First-principles data

compound  symmetry  system  method  remark  result  measured
ScInCrF6  C2  -  HSE06  -  maximum local spin moment 3.341 Bohr magnetons  -
SrFe2OSe2  Pmmn  -  MS0  not the ground state  maximum local spin moment 3.495 Bohr magnetons  ordered moment = 3.5 μB (for Fe, 10 K, neutron powder diffraction)
Na2MnSiO4 (sodium manganese orthosilicate)  Pc  -  PBEsol  -  maximum local spin moment 4.036 Bohr magnetons  -
HMnCl3  P-1  neutral Cl monovacancy (site 2 of 3), 30-atom simulation cell  rVV10  not the ground state; doubtful: this method may have relaxed the cell to another structure than the given one  maximum local spin moment 4.395 Bohr magnetons  -
Cr2ZnC  P63/mmc  -  BLYP  doubtful  maximum local spin moment 0.002 Bohr magnetons  -
Mn3Al4  I4/mmm  Cu at the Mn position (8-fold site), 1-in-15 replacement  r2SCAN  -  maximum local spin moment 3.491 Bohr magnetons  -
MnTiF6 (manganese(II) hexafluorotitanate)  Fm-3m  (001)-oriented surface, 11.9 Å thick  HISS  -  maximum local spin moment 4.499 Bohr magnetons  -
Mg15PdC8  F-43m  -  LDA  -  maximum local spin moment 0.000 Bohr magnetons  -
Rb3SbF6  R3  O at the F position (site 1 of 2), 1-in-24 replacement  PBEsol  doubtful: differences from other cells or methods may come from unequal k-meshes, smearings or other settings  maximum local spin moment 0.192 Bohr magnetons  -
CuCo2As2O8  P-1  -  HISS  -  maximum local spin moment 2.695 Bohr magnetons  -
NdAlH6  R-3m  -  PBEsol+SOC  -  maximum local spin moment 2.812 Bohr magnetons; maximum magnitude of the site-projected orbital moment 2.610 Bohr magnetons  -
orthorhombic copper metagermanate  -  P at the O position (3-fold site), 1-in-24 replacement  HSEsol  not the ground state  maximum local spin moment 0.752 Bohr magnetons  -
wolframite-type FeVO4  P2/c  (001) surface, 9.5 Å film  PBEsol  not the ground state  maximum local spin moment 3.662 Bohr magnetons  -
Na2TiF6  P-31m  neutral Ti-on-Na antisite, 27-atom cell  r2SCAN  doubtful: the run may have ended in a false, metastable or unconverged electronic or spin state  maximum local spin moment 0.896 Bohr magnetons  -
MnFe2ZnN  P4/mmm  -  HSE06  -  maximum local spin moment 3.411 Bohr magnetons  -
TiVO4  P21/m  (010) surface, 3.7 Å film  PBEsol  -  maximum local spin moment 0.695 Bohr magnetons  -
Rb4NiO4  C2/m  (010) surface, 6.3 Å film  PBEsol  -  maximum local spin moment 0.948 Bohr magnetons  -
CaCr2HfO6  R3  -  TM  -  maximum local spin moment 2.670 Bohr magnetons  -
ZrMoO5  C2/c  H at the O position (site 2 of 3), 1-in-20 replacement  PBEsol  doubtful: the result may have an error that comes from the set-up or the analysis  maximum local spin moment 0.381 Bohr magnetons  -
KCoCl3 (10-10) surface  P63/mmc  11.8 Å thick  SCAN+rVV10  -  maximum local spin moment 2.638 Bohr magnetons  -
CrClBr2  C2/m  two-dimensional crystal, 2 monolayers  rev-vdW-DF2  -  maximum local spin moment 2.884 Bohr magnetons  -
Co3Pd  P4/mmm  -  HSE06  -  maximum local spin moment 2.139 Bohr magnetons  -
Cs2MnF2Cl4 (100) surface  I4/mmm  3.4 Å thick  HSE06  -  maximum local spin moment 2.837 Bohr magnetons  -
RbMgMnCl6 (100) surface  C2  6.5 Å thick  PBEsol  -  maximum local spin moment 3.453 Bohr magnetons  -